Computed values

According to HSE06, ScInS2 [P63/mmc] has a calculated band gap of 0.9 eV. According to HSE06, SrHg3Ga [I4mm] ([100] axis strained uniaxially by +0.75%) has a volume of 26 Å³ per atom. According to AM05, CsAgO2 [C2/c] (remark: doubtful) has an electron effective mass of 2.22 electron masses. At the r²SCAN level, Sr4SSe3 [Pmmm] shows a formation energy of -2.4 eV per atom. At the MACE-MPA-0 (machine-learned potential) level, Zr4SiC2Sb [P-6m2] (remark: without LO-TO splitting) shows a highest zone-center phonon of 465 cm⁻¹. According to HISS, TaNbGa2 [Pm] has a volume of 16 Å³ per atom. According to r²SCAN, TiS2 (titanium disulphide) [P21/c] has a density of 3.458 g/cm³, a mean distance to the nearest neighbour of 2.383 Å, a lattice constant a of 5.906 Å, a lattice constant b of 6.006 Å, a lattice constant c of 6.149 Å and a β of the conventional cell of 99.48 °. In the lab, TiS2 (C6, P-3m1) shows a density of 3.27 g/cm³. According to r2SCAN+D3(BJ), AuAlS2 [P42/m] has an electron effective mass of 0.50 electron masses. According to mBJ, Na2PbSe2O8 [R-3m] has a hole mass (harmonic mean over directions) of 2.683 m_e. According to SCAN, Ag3Ga [Pm-3m] has a density of states within about 0.2 eV of the Fermi level of 0.310 states/eV per atom and a mean Fermi velocity of 11.59 10⁵ m/s. At the PBEsol level, Fe2BiSbO8 [Immm] (remark: not the ground state; doubtful) shows a bulk modulus of 153 GPa. At the PET-OMat-S (machine-learned potential) level, CrHfWN3 [P3m1] (remark: without LO-TO splitting) shows a highest zone-center phonon of 624 cm⁻¹. At the HSEsol level, BeMn3Te4 [Cm] shows a volume of 29 Å³ per atom. According to WC, LiCo2IO6 [R3] (remark: doubtful: it includes the strain energy of another functional's geometry) has a formation energy of -0.9 eV per atom. At the SG4 level, Hf2AlSi2 [Immm] (remark: without LO-TO splitting) shows a highest zone-center phonon of 457 cm⁻¹. At the PBEsol level, Hf5Co [P4/mmm] shows a density of states within about 0.2 eV of the Fermi level of 1.042 states/eV per atom, a shear modulus (Hill average) of 52.55 GPa, a Young's modulus (Hill average) of 138.2 GPa, an elastic constant C11 of 218.1 GPa, an elastic constant C12 of 72.69 GPa and an elastic constant C13 of 96.32 GPa. At the r2SCAN+D3(BJ)+SOC level, AlB2-type hafnium diboride (+2.25% equibiaxial strain in (10-10)) shows a volume of 10 Å³ per atom. In experiments on unstrained HfB2 (P6/mmm), the volume is 9.90 Å³/atom (diffraction). According to r²SCAN, Hg2Mg2Se3Te [P-4m2] (+0.8% biaxial strain in the (100) plane) (remark: without LO-TO splitting) has a highest zone-center phonon of 292 cm⁻¹. At the LDA level, GeO2 (germanium(IV) oxide) [Ima2] ([100] axis strained uniaxially by -2%) shows a calculated smallest direct gap of 3.810 eV. In the lab, unstrained GeO2 (rutile, P42/mnm) shows a band gap of 4.68 eV (10 K, optical absorption). According to HSE06, Cd2HgS2Te [Imm2] has a longest distance from Hg to its first shell of neighbours of 2.793 Å. According to PBEsol, ScAu4Zn3 [P4/mmm] has a density of states within about 0.2 eV of the Fermi level of 0.336 states/eV per atom. At the PBEsol level, Ca3Cd2Cu2As4 [P-3m1] shows a volume of 21 Å³ per atom. At the PBEsol level, InGa4NAs4 [R3m] shows a formation energy of -0.2 eV per atom. At the r²SCAN level, Mg3ZnAg2 [P4/mmm] shows a resistivity times mean free path, ρλ (along c) of 11.57 10⁻¹⁶ Ω m². At the r²SCAN level, Cs2Li4Br5Cl [I-42m] (remark: without LO-TO splitting) shows a highest zone-center phonon of 375 cm⁻¹. According to r²SCAN, Y4S [R-3m] has a formation energy of -0.9 eV per atom. At the r2SCAN+rVV10 level, NiC2N2SeS [Cm] shows a lattice constant a of 10.52 Å, a lattice constant b of 3.688 Å, a lattice constant c of 6.103 Å, a density of 3.195 g/cm³, a mean distance to the nearest neighbour of 1.433 Å and a β of the conventional cell of 103.1 °. At the PET-MAD-S 1.6 (machine-learned potential) level, TaNbCuAl3 [R3m] ([1-100] axis strained uniaxially by +1%) shows a lowest optical phonon at the zone centre (negative if imaginary) of 113.5 cm⁻¹. According to HSE06+D3, LaHCl2 [R3m] has a calculated band gap of 5.7 eV. At the r²SCAN level, LaIr [P63/mmc] shows a density of states within about 0.2 eV of the Fermi level of 0.350 states/eV per atom, a mean Fermi velocity of 4.873 10⁵ m/s, a Drude plasma energy (mean over directions) of 3.273 eV, a Drude plasma energy (in the basal plane) of 3.149 eV, a Drude plasma energy (along c) of 3.508 eV and a resistivity times mean free path, ρλ (mean over directions) of 26.83 10⁻¹⁶ Ω m². According to PBEsol, Rb3CdH5 [I4/mcm] (+2.4% equibiaxial strain in (001)) has a lowest optical phonon at the zone centre (negative if imaginary) of 25.42 cm⁻¹, a mean electronic relative permittivity of 3.188, a long-wavelength refractive index (mean over directions) of 1.785 and a birefringence (extraordinary less ordinary index) of 0.024. At the r²SCAN level, In5P3AsSb [Cm] (+2.25% equibiaxial strain in (001)) shows an energy relative to the unstrained cell of 8.462 meV/atom and a mean in-plane stress, positive in tension of 2.111 GPa.